crystal & symmetry & system & measured & theory & remark & result \\
\hline
La2Hf3O9 & I23, #197 & vanadium replacing Hf, substituted fraction x = 1/6 & - & HSE06 hybrid DFT & doubtful & theoretical largest energy gap near the Fermi level 2.845 eV \\
RbSO2H & C2/m, #12 & V_O[0] (site 2 of 3), 40-atom supercell & - & DFT-LDA & - & theoretical largest energy gap near the Fermi level 2.941 eV; theoretical energy of the lowest unoccupied state relative to the highest occupied state 2.941 eV \\
Cs2ScCl5 & P4/mmm, #123 & Zr_Sc, substituted fraction x = 1/4 & - & HSE06 hybrid DFT & - & theoretical largest energy gap near the Fermi level 3.688 eV; theoretical energy of the lowest unoccupied state relative to the highest occupied state 1.266 eV; total magnetization of the cell 1 μ_B; maximum site-projected spin moment 0.684 μ_B \\
Cs2SiH6 & P-3m1, #164 & - & - & B1WC & - & theoretical largest energy gap near the Fermi level 3.095 eV; theoretical energy of the lowest unoccupied state relative to the highest occupied state 3.095 eV \\
FeGa3 (iron trigallide) & P42/mnm, #136 & - & - & GW (G₀W₀@r²SCAN) & - & theoretical largest energy gap near the Fermi level 0.404 eV; theoretical energy of the lowest unoccupied state relative to the highest occupied state 0.404 eV \\
PbC2N2S2 & C2/c, #15 & V_N[0], 28-atom supercell & - & HSE06 hybrid DFT & - & theoretical largest energy gap near the Fermi level 1.390 eV; theoretical energy of the lowest unoccupied state relative to the highest occupied state 1.390 eV; total magnetization of the cell 1 μ_B; maximum site-projected spin moment 0.171 μ_B \\
In4GaAl2As7 & Cm, #8 & Si_As (site 3 of 7), substituted fraction x = 1/21 & - & HSE06 hybrid DFT & - & theoretical largest energy gap near the Fermi level 1.059 eV; theoretical energy of the lowest unoccupied state relative to the highest occupied state 0.000 eV \\
Mo2S3Se & P-6m2, #187 & Te_S (site 3 of 3), substituted fraction x = 1/18 & Mo2S3Se (alloy, P63/mmc): optical gap = 1.79 eV (1 layer, photoluminescence) & vdW-DF2 & - & theoretical largest energy gap near the Fermi level 0.580 eV; theoretical energy of the lowest unoccupied state relative to the highest occupied state 0.580 eV \\
In8Te3Se4S & P3m1, #156 & - & - & HSE06+D3(BJ) & - & theoretical largest energy gap near the Fermi level 0.830 eV; theoretical energy of the lowest unoccupied state relative to the highest occupied state 0.830 eV \\
Mg2Si (magnesium silicide) & Fm-3m, #225 & V_Mg[0], 48-atom supercell & undoped Mg2Si (Fm-3m): band gap = 0.77 eV (extrapolated to 0 K) & r2SCAN meta-GGA & - & theoretical largest energy gap near the Fermi level 0.495 eV; theoretical energy of the lowest unoccupied state relative to the highest occupied state 0.000 eV \\
HfSn3S3Se5 & P3m1, #156 & - & - & PBE0 & - & theoretical largest energy gap near the Fermi level 1.835 eV; theoretical energy of the lowest unoccupied state relative to the highest occupied state 1.835 eV \\
In4S2Se3Te & - & V_Se[0] (site 2 of 3) in a sheet, 20-atom supercell & - & HISS+SOC & - & theoretical largest energy gap near the Fermi level 1.306 eV; theoretical energy of the lowest unoccupied state relative to the highest occupied state 1.306 eV \\
AgZrPO5 & C2/c, #15 & - & - & HSE06 hybrid DFT & - & theoretical largest energy gap near the Fermi level 4.734 eV; theoretical energy of the lowest unoccupied state relative to the highest occupied state 4.734 eV \\
MoSeTe & P63mc, #186 & V_Te[0], 24-atom supercell & - & evGW@r²SCAN & - & theoretical largest energy gap near the Fermi level 0.574 eV; theoretical energy of the lowest unoccupied state relative to the highest occupied state 0.574 eV \\
MgGa2SnN4 & Pm, #6 & C_N (next to 3 Ga and 1 Mg), substituted fraction x = 1/16 & - & DFT (PBEsol) & - & theoretical largest energy gap near the Fermi level 0.370 eV; theoretical energy of the lowest unoccupied state relative to the highest occupied state 0.370 eV \\
La2SiO5 & P21/c & Y substituting for La (8-fold site), 1 in 8 & La2SiO5 (P21/c): optical gap = 4.94 eV (undoped, indirect-allowed Tauc plot, diffuse reflectance) & SCAN+rVV10 & - & theoretical largest energy gap near the Fermi level 5.023 eV; theoretical energy of the lowest unoccupied state relative to the highest occupied state 5.023 eV \\
hexagonal zinc metatitanate & - & Ir_Ti, substituted fraction x = 1/8 & undoped ZnTiO3 (R-3): band gap = 3.06 eV & HSE06 hybrid DFT & - & theoretical largest energy gap near the Fermi level 1.659 eV; theoretical energy of the lowest unoccupied state relative to the highest occupied state 1.659 eV; total magnetization of the cell 1 μ_B; maximum site-projected spin moment 0.592 μ_B \\
MgTa2N4 & Cmcm, #63 & - & - & DD-r²SCANH & - & theoretical largest energy gap near the Fermi level 1.268 eV; theoretical energy of the lowest unoccupied state relative to the highest occupied state 1.268 eV \\
Ba2SrB2O6 & R-3m & - & - & HSE06 hybrid DFT & - & theoretical largest energy gap near the Fermi level 5.191 eV; theoretical energy of the lowest unoccupied state relative to the highest occupied state 5.191 eV \\
WAlO4 & C2/m, #12 & P_O (site 1 of 3), with 12.5% phosphorus & - & DD-RSH-CAM & doubtful & theoretical largest energy gap near the Fermi level 1.457 eV \\
Mg2Cd2ZnTe5 & I-4m2, #119 & In_Cd, with 10% indium & - & DFT (PBEsol) & doubtful: the moment doesn't fit the electron count, so bands are partly filled on this k-mesh & theoretical largest energy gap near the Fermi level 1.090 eV; theoretical energy of the lowest unoccupied state relative to the highest occupied state 0.000 eV \\
SnHgS2 & P-3m1, #164 & Ge_Sn, substituted fraction x = 1/9 & - & HSE06 hybrid DFT & - & theoretical largest energy gap near the Fermi level 0.355 eV; theoretical energy of the lowest unoccupied state relative to the highest occupied state 0.355 eV \\
Sc3PdAg3O8 & C2/m, #12 & V_O[0] (next to 1 Ag, 1 Pd and 2 Sc), 30-atom supercell & - & PBE0 & - & theoretical largest energy gap near the Fermi level 2.691 eV; theoretical energy of the lowest unoccupied state relative to the highest occupied state 2.691 eV \\
orthorhombic lanthanum gallate & - & - & band gap = 4.4 eV (orthorhombic perovskite) & r²SCAN+rVV10 & - & theoretical largest energy gap near the Fermi level 4.404 eV; theoretical energy of the lowest unoccupied state relative to the highest occupied state 4.404 eV \\
ZrTiGe2O8 & P2, #3 & V_Ge[0] (site 2 of 2), 24-atom supercell & - & optB86b-vdW & - & theoretical largest energy gap near the Fermi level 2.226 eV; theoretical energy of the lowest unoccupied state relative to the highest occupied state 0.000 eV \\
GeAs2Te4 & R-3m, #166 & - & - & TPSSh & doubtful & theoretical largest energy gap near the Fermi level 0.604 eV; theoretical energy of the lowest unoccupied state relative to the highest occupied state 0.604 eV \\
Ga4TeSe3 & Pmn21, #31 & - & - & MN12-SX & - & theoretical largest energy gap near the Fermi level 1.092 eV; theoretical energy of the lowest unoccupied state relative to the highest occupied state 1.092 eV \\
GeSi4C5 & C2, #5 & - & - & DD-r²SCANH & - & theoretical largest energy gap near the Fermi level 1.527 eV; theoretical energy of the lowest unoccupied state relative to the highest occupied state 1.527 eV \\
SrPb2Te3 & C2/m, #12 & In_Pb, substituted fraction x = 1/10 & - & HSE06 hybrid DFT & - & theoretical largest energy gap near the Fermi level 0.924 eV; theoretical energy of the lowest unoccupied state relative to the highest occupied state 0.000 eV \\
HgPo (mercury polonide) & P3121, #152 & - & - & DD-RSH-CAM & - & theoretical largest energy gap near the Fermi level 0.539 eV; theoretical energy of the lowest unoccupied state relative to the highest occupied state 0.539 eV \\
Rb2KNbO4 & I-42m, #121 & H_i[0], 32-atom supercell & - & HSE06 hybrid DFT & - & theoretical largest energy gap near the Fermi level 4.177 eV; theoretical energy of the lowest unoccupied state relative to the highest occupied state 0.000 eV \\
K3NaAu2Sb2 & Pm & Cd substituting for Au, 1 in 8 & - & HSE06 hybrid DFT & - & theoretical largest energy gap near the Fermi level 0.923 eV; theoretical energy of the lowest unoccupied state relative to the highest occupied state 0.000 eV \\